First-principles data

TaNbO5 [Pmm2], +2.25% shear strain between [100] and [001]
functional: DFT (PBE)
calculated E$_g$ (direct): 2.513 eV

Sn$_3$SiGe$_4$ [P3m1, trigonal]
functional: DFT (PBEsol)
unit cell dimension a: 4.212 Å
c: 13.85 Å
D$_{calc}$: 5.265 g/cm³
average nearest-neighbour interatomic distance: 2.522 Å
shortest Sn–neighbor distance in the first coordination shell: 2.606 Å
longest Sn–neighbour distance in the first coordination sphere: 2.830 Å

GaAlO$_3$ [R$\bar{3}$, rhombohedral], +2.4% (10$\bar{1}$0) biaxial strain
functional: DFT (PBE)
calculated band gap: 3.30 eV
experiment: GaAlO3 (alloy, R-3c): band gap 6.45 eV (film, XPS energy-loss onset)

YInB$_2$N$_4$ [Cm, monoclinic]
functional: DFT (PBE)
D$_{calc}$: 4.548 g/cm³
average nearest-neighbour interatomic distance: 1.685 Å
unit cell dimension a: 12.49 Å
cell parameter along the b axis: 2.880 Å
c: 6.497 Å
∠(a, c) of the conventional cell: 118.4 °

lanthanum hexaboride [Pm$\bar{3}$m, cubic], at a pressure of 2.5 GPa
functional: DFT (PBEsol)
density of states N(E) averaged over approximately E$_F$ ± 0.2 eV: 0.124 states/eV per atom

BaTiO2S [Pmm2], -0.8% biaxial strain in the (010) plane
functional: DFT (PBE)
E$_{strained}$ − E$_{unstrained}$: 1.297 meV atom⁻¹
mean in-plane stress (negative in compression): -1.307 GPa

HfZrN2 [P3m1], at 6 GPa
functional: DFT (PBEsol)
cell volume per atom: 11.3 Å3/atom

In$_3$P$_2$As [I$\bar{4}$m2, tetragonal]
functional: r2SCAN+D4
single-crystal elastic constant C13: 52.46 GPa
single-crystal elastic constant C33: 94.17 GPa
single-crystal elastic constant C44: 43.31 GPa
ν$_H$: 0.290
empirical-model Hv: 4.904 GPa
longitudinal wave velocity of the polycrystalline aggregate: 4.662 km s⁻¹

gallium orthophosphate [I$\bar{4}$, tetragonal]
functional: PBE+D4
calculated band gap: 4.60 eV
experiment: GaPO4 (P3121): band gap 7.1 eV

LaZr$_3$Si$_4$ [Pm, monoclinic], -1.5% (001) biaxial strain
functional: DFT (r2SCAN)
cell volume per atom: 19.3 Å3/atom

TiMnSi2 [P21], +1% uniaxial strain along [001]
functional: DFT (PBEsol)
longest Mn–neighbour distance in the first coordination sphere: 2.263 Å
avg. transverse strain ε$_T$: -0.313 %

YScGaN3 [P3m1], -1.2% biaxial strain in the (0001) plane
functional: DFT (PBEsol)
cell volume per atom: 11.4 Å3/atom